DFT results

* ZrSiC2 (space group #160), -0.8% uniaxial strain along [0001]: HSE06@PBE calculated smallest direct gap 1.851 eV
* MoSSe (space group #187): r2SCAN+D3(BJ) calculated smallest direct gap 0.845 eV
* Ca2SnO4 (space group Pbam), +3.6% shear strain between [100] and [010]: HSE06@PBE calculated smallest direct gap 4.521 eV; vs expt.: unstrained Ca2SnO4 (Pbam): band gap 5.05 eV
* SnGeSi2O8 (space group #5), +3% biaxial strain in the (001) plane: HSE06@PBE calculated smallest direct gap 5.137 eV
* Ti3SrBa2O9 (space group #99): hybrid DFT (HSE06) calculated smallest direct gap 3.707 eV
* Sn3ZrS8 (space group #6): hybrid DFT (HSE06) calculated smallest direct gap 1.518 eV
* cubic BaZrO3 (space group Pm-3m), at 6 GPa: hybrid DFT (HSE06) calculated smallest direct gap 4.984 eV; vs expt.: BaZrO3 (cubic perovskite, Pm-3m) at ambient pressure: smallest direct gap 4.86 eV (UV-visible transmittance)
* polar orthorhombic hafnium oxide (space group #29), -3.6% biaxial strain in the (001) plane: HSE06@PBE calculated smallest direct gap 6.201 eV; vs expt.: unstrained HfO2 (monoclinic, P21/c): smallest direct gap 5.61 eV (powder, 300 K, diffuse reflectance)
* kesterite ZnAg2SiSe4, +2% uniaxial strain along [100], other dimensions held: DFT (PBE) calculated smallest direct gap 0.715 eV
* ordered Hg0.5Zn0.5Cl2, 2D slab, +3% uniaxial strain in its plane, at right angles to a shortest lattice vector: PBE+D3 calculated smallest direct gap 2.580 eV
* Cd3Zn2Mg3Te8 (space group #6): rSCAN calculated smallest direct gap 1.597 eV
* willemite-II silicon nitride, +1% biaxial strain in the (001) plane: HSE06@PBE calculated smallest direct gap 5.610 eV; vs expt.: unstrained Si3N4 (γ, spinel, Fd-3m): band gap 5.05 eV (direct)